DFT results

r2SCAN run on intermetallic Pd2AgAl (P4/mmm) finished: mean atomic volume = 15.1 Å3/atom
r2SCAN run on intermetallic YRuIr (Imma), (001) plane strained biaxially by +3% finished: a = 5.316 Å, unit-cell parameter b = 5.565 Å, lattice constant c = 7.358 Å, density ρ = 11.66 g/cm3, ⟨dNN⟩ = 2.786 Å, shortest Ir nearest-neighbour distance = 2.662 Å
PBEsol run on LiClF2 (P63/mmc) finished: E_form = -1.67 eV/atom
r2SCAN+SOC run on Mo3AsP2 (P-6m2) finished: E_form = -0.56 eV/atom
PBEsol run on LiBeAs (lithium beryllium arsenide) (P4/nmm), (100) plane strained biaxially by +3% finished: min. optical phonon freq. at Γ (imag. as negative) = 110.4 cm^-1, directionally averaged lattice thermal conductivity κL at 300 K = 6.003 W/m-K, κph(300 K) perpendicular to the c axis = 7.884 W/m-K, lattice thermal conductivity in the c direction at 300 K = 2.241 W/m-K, direction-averaged lattice contribution to the thermal conductivity at 300 K with every element isotopically pure = 6.011 W/m-K
DD-RSH-CAM run on cobalt triantimonide (Im-3), at p = 0.5 GPa finished: calculated lowest direct bandgap = 1.077 eV; vs expt.: CoSb3 (skutterudite, Im-3): band gap = 0.04 eV (p-type, low-temperature quantum oscillations, Shubnikov-de Haas)
LDA run on CuAu-ordered CuInS2 (P-4m2) finished: bulk modulus B0 = 84 GPa; vs expt.: CuInS2 (I-42d): bulk modulus = 75 GPa
r2SCAN run on Ba2PtSe (barium platinum selenide) (P4/mmm) (remark: doubtful: two programs disagree under PBEsol) finished: electron band mass = 0.33 m_0
AM05 run on W3V (Cmcm), on the lattice of Nb3V finished: density of states N(E) averaged over approximately EF ± 0.2 eV = 0.429 states/eV per atom
GFN1-xTB (tight binding) run on SnGe (tin germanide) (P-6m2), uniaxially strained by -1% along [0001] finished: mean atomic volume = 28.2 Å3/atom
MACE-MPA-0 (machine-learned potential) run on intermetallic Nb2CrFe (Fm-3m) finished: mean atomic volume = 14.6 Å3/atom
PBEsol run on Zn2Mg2S3Te (Amm2) (remark: without LO-TO splitting) finished: highest Γ-point phonon frequency = 382 cm^-1
rSCAN run on NbRu4Zn2Ge (niobium ruthenium zinc germanide) (P4/mmm) finished: density of states N(E) averaged over approximately EF ± 0.2 eV = 0.763 states/eV per atom
r2SCAN run on Na3HgF6 (R3), at 8 GPa finished: min. optical phonon freq. at Γ (imag. as negative) = 52.74 cm^-1
PBEsol run on KBiTe2 (potassium bismuth telluride) (R-3m) finished: mean atomic volume = 36.1 Å3/atom
optPBE-vdW run on Cd4Al (Immm) finished: E_form = 0.07 eV/atom
SOGGA run on intermetallic In2SnPb (I-4m2), uniaxially strained by -1% along [010] (remark: doubtful) finished: Fermi-surface average of vF = 9.863 10⁵ m/s
PBEsol run on SrCaO4 (strontium calcium oxide) (C2), (001) plane strained biaxially by +3% finished: min. optical phonon freq. at Γ (imag. as negative) = 130.0 cm^-1, directionally averaged lattice thermal conductivity κL at 300 K = 4.286 W/m-K, direction-averaged lattice contribution to the thermal conductivity at 300 K with every element isotopically pure = 4.298 W/m-K
PBEsol run on In3Cr2NiO6 (indium chromium nickel oxide) (C2/m) (remark: not the ground state) finished: calculated band-gap energy = 0.00 eV
LAK run on GeSi3 (R-3), +1% (0001) biaxial strain, out-of-plane dimension fixed finished: density of states N(E) averaged over approximately EF ± 0.2 eV = 0.031 states/eV per atom
PBEsol run on TlK2InCl4 (thallium potassium indium chloride) (P2/m) finished: bulk modulus B0 = 21 GPa
AM05 run on Mg2Ge2PBi3 (C2), +4.5% shear deformation between [001] and [010] finished: E_strained − E_unstrained = 1.478 meV atom⁻¹, tangential stress = 0.445 GPa
r2SCAN run on ZrPd6Sb (zirconium palladium antimonide) (P4/mmm) finished: density of states N(E) averaged over approximately EF ± 0.2 eV = 0.458 states/eV per atom
HISS run on Sb2CrO2Te3 (I4/mmm), lattice parameters set to Sb2CrO2Se3 values finished: density of states N(E) averaged over approximately EF ± 0.2 eV = 0.324 states/eV per atom, spin polarization near EF = 14.30 %, maximum site-projected spin moment = 3.255 Bohr magnetons